| Crystal | Space group | Case | Method | Result | measured |
|---|---|---|---|---|---|
| HfSnS$_{2}$Se$_{2}$ | - | isolated sheet, uniaxially strained in-plane by +2%, normal to a shortest lattice vector, remaining dimensions unchanged | r²SCAN | energy relative to the unstrained cell 2.794 meV/atom; uniaxial stress, positive in tension 1.112 N/m | - |
| ZrGeO$_{4}$ | P321 | under 0.5 GPa | rigid-ion Morse (force field) | volume 24 Å³ per atom | ZrGeO4 (I41/a) at ambient pressure: volume = 10.41 Å³/atom (diffraction) |